| formula | space group | case | method | remark | result | experiment |
|---|---|---|---|---|---|---|
| ordered Ga₀.₅Al₀.₅As₀.₅Sb₀.₅ | R3m, no. 160 | - | PBE | doubtful: the gap is so narrow that the bands may be inverted | hole mass (harmonic mean over directions) 0.080 m_e | - |
| Ba₃CaRu₂O₉ | P-3m1, no. 164 | neutral point defect V_{Ba} (site 2 of 2), simulation box of 30 atoms | PBEsol | - | mean outward shift of the defect site's first shell of neighbours 0.021 Å; largest shift of a host atom 0.145 Å | - |
| SnGeSi4N8 | Pm | - | HSE06 | - | calculated widest gap near the Fermi level 4.253 eV; calculated gap between filled and empty levels 4.253 eV | - |
| NbWCN | P3m1 | Ti substituting for Nb (site 3 of 3), 16.7% Ti | PBE | - | density of states within about 0.4 eV of the Fermi level 0.424 states/eV per atom; spin polarisation near the Fermi level 4.27 %; net spin moment of the cell 0.601 μB; largest spin moment on one atom 0.366 μB | - |
| KNbO₃ | Pm, no. 6 | neutral point defect Liᵢ, 30-site supercell, all Δμ = 0 relative to the elemental phases | PBEsol | doubtful: a reported test of magnetic order or of stability may not show what is said of it | defect formation energy -0.6 eV | - |
| K2MgH2F2 | I4/mmm | - | PBEsol | - | shear modulus (Hill average) 21.68 GPa; Young's modulus (Hill average) 53.66 GPa; elastic constant C11 80.53 GPa; elastic constant C12 20.02 GPa; elastic constant C13 16.92 GPa | - |
| Hf₂ReS₃Se₃ | - | two-dimensional crystal | WC | doubtful: it includes the strain energy of another functional's geometry | energy of mixing from HfSSe and ReSSe as such sheets -35.89 meV/atom | - |
| ordered Ge₀.₇₅Sn₀.₂₅ | P-4m2, no. 115 | neutral point defect V_{Ge} (next to 4 Ge), simulation box of 32 atoms | PBE | - | density of states within about 0.4 eV of the Fermi level 0.288 states/eV per atom | - |
| Lu₂CdS₄ | I4₁/amd, no. 141 | point defect Ag_{Cd}, 1 out of 4 | MACE-MPA-0 (machine-learned potential) | - | substitution energy 1.1 eV | - |
| HfSnCl₈ | P2, no. 3 | - | PBE+D3(BJ) | - | density 3.522 g/cm³; mean distance to the nearest neighbour 2.389 Å; lattice constant a 6.183 Å; lattice constant b 7.366 Å; lattice constant c 6.328 Å; β of the conventional cell 108.2 ° | - |
| AlGa2B3P6 | Cm | - | PBE | doubtful | static permittivity 11 | - |
| VNbO₄ | P2₁/c, no. 14 | (010)-oriented surface, thickness t = 4.7 Å | r2SCAN+D3(BJ) | - | calculated band gap 0.6 eV | - |
| chalcopyrite CuInSe₂ | - | - | PBEsol | doubtful: it includes the strain energy of another functional's geometry | energy of formation -0.4 eV/atom | formation enthalpy = -200 kJ/mol |
| MoReS4 | Pmma | sheet, 2 layers | PBE+D3(BJ) | - | cleavage energy 0.6 J/m2 | - |
| CdHgZnSe₃ | P3m1, no. 156 | (11-20)-oriented surface, thickness t = 10.5 Å | PW91 | doubtful: it includes the strain energy of another functional's geometry | surface energy 0.2 J/m2 | - |
| ZnSe | - | (110)-oriented surface, thickness t = 6.0 Å | PBE0@PBE | - | electron affinity 3.1 eV | electron affinity = 4.12 eV ((110) face, photoemission ionisation energy minus band gap) |
| KCaCO₃F | P-6m2, no. 187 | neutral point defect Caᵢ, 28-site supercell, all Δμ = 0 relative to the elemental phases | vdW-DF-cx | - | defect formation energy 0.8 eV | - |
| ordered Hf₀.₅Zr₀.₅O₂ | Pc, no. 7 | neutral point defect V_{Zr}, 24-site supercell, all Δμ = 0 relative to the elemental phases | MACE-MPA-0 (machine-learned potential) | - | defect formation energy 15.1 eV | - |
| CdSiO3 | C2/m | (100) surface, 6.7 Å film | LDA | doubtful: it includes the strain energy of another functional's geometry | surface energy 0.4 J/m2 | - |
| ordered AlP₀.₈As₀.₂ | R3m, no. 160 | - | SevenNet-l3i5 (machine-learned potential) | - | lowest optical phonon at the zone centre (negative if imaginary) 61.38 cm⁻¹ | - |
| Au4Al5Ga3 | P-43m | - | PBE | - | density 8.331 g/cm³; mean distance to the nearest neighbour 2.625 Å; lattice constant a 6.088 Å; mean distance from Ga to its 4 nearest neighbours 2.647 Å; mean distance from Al to its 4 nearest neighbours 2.630 Å | - |
| MgAl₇P₈ | Fmm2, no. 42 | dopants close together | PBEsol | - | shortest distance between the two Mg atoms 3.785 Å | - |
| Sr₂HfRuO₆ | I4/m, no. 87 | (100)-oriented surface, thickness t = 11.2 Å | r2SCAN | - | calculated band gap 0.0 eV | - |
| Ge₂SiN₄ | P2₁/m, no. 11 | point defect O_{N} (site 1 of 4), 1 out of 16 | PBE | - | lattice constant a 8.025 Å; lattice constant b 3.052 Å; lattice constant c 8.023 Å; mean distance from the doped site to its 3 nearest neighbours 1.908 Å; change in volume per atom 2.073 % | - |